Within r²SCAN, Ag2BiAsSe4 [Imma] (at 2 GPa) is found to have a cell volume per atom of 22.6 Å³/atom.
Within r2SCAN+D3(BJ), ordered Hf0.5Ti0.5Br3 [P-31m, #162] (+3% biaxial strain in the (11-20) plane) (remark: doubtful: the run may have ended in a false, metastable or unconverged electronic or spin state) is found to have an average DOS within approximately ±0.2 eV of the Fermi level of 0.715 states/eV per atom, a spin polarization ratio near the Fermi energy of 79.44 %, a largest local magnetic moment (spin contribution) of 1.018 Bohr magnetons, an E_strain of 5.421 meV per atom and a half-trace of the in-plane stress tensor (compression negative) of 0.803 GPa.
TiMoCo6 [P-6m2, #187] was studied in GGA-PBEsol, where its cell volume per atom equals 11.1 Å³/atom.
Mg2Cd5S5Se2 [R3m] was studied in PET-OMAD-S (machine-learned potential), where its polycrystalline shear modulus in the Voigt-Reuss-Hill approximation equals 36.92 GPa, its VRH Young's modulus equals 94.67 GPa, its elastic stiffness coefficient c11 equals 119.6 GPa, its elastic stiffness coefficient c12 equals 46.15 GPa, its elastic stiffness coefficient c13 equals 50.47 GPa and its elastic stiffness coefficient c33 equals 118.2 GPa.
YCo2In [P63/mmc] was studied in GGA-PBEsol, where its magnetization M equals 0.42 Bohr magnetons per atom.
Gd3Se2F4 [I4/mmm] was studied in GGA-PBEsol, where its crystal density equals 7.606 g/cc, its mean nearest-neighbor separation equals 2.547 Å, its lattice parameter a equals 3.947 Å, its c-axis lattice parameter equals 19.78 Å and its mean distance between the selenium site and the 9 closest atoms equals 3.049 Å.
Within GGA-PBEsol, Pd4SiGe3 [Pmm2] is found to have a heat of formation of 0.37 eV per atom.
Within r²SCAN, Fe4IrGa5 [P4/mmm, #123] (on the lattice of Fe4IrAl5) is found to have a magnetization M of 0.76 Bohr magnetons per atom.
Within GGA-PBEsol, K2Fe2AlGaH12 [C2, #5] is found to have a cell volume per atom of 10.3 Å³/atom.
Within rev-vdW-DF2, 1T-NbSe2 is found to have a cell volume per atom of 21.5 Å³/atom. Measurements on NbSe2 (P-6m2) find a volume of 21.56 Å³/atom (diffraction).
Within r2SCAN+D3(BJ), Mo3PtS7Te [Pm, #6] is found to have a cell volume per atom of 19.8 Å³/atom.
InGa6N7 [R3m, #160] was studied in r²SCAN, where its reciprocal of the direction-averaged inverse hole effective mass equals 0.583 m0.
TiCo [P4/mmm, #123] (on the lattice of TiIr) was studied in r2SCAN-L, where its magnetization M equals 0.45 Bohr magnetons per atom.
Within r²SCAN, PbMg4S3Se2 [I4mm, #107] is found to have a crystal density of 4.261 g/cc, a mean nearest-neighbor separation of 2.588 Å, a lattice parameter a of 3.710 Å, a c-axis lattice parameter of 31.62 Å and a mean distance between the magnesium site and the 6 closest atoms of 2.685 Å.
C8H8N2Se2 [C2/c, #15] (at 3 GPa) was studied in LDA, where its calculated minimum direct band gap equals 1.069 eV.
Within r2SCAN+SOC, Nb2VNi [Ama2] is found to have a calculated bandgap of 0.00 eV.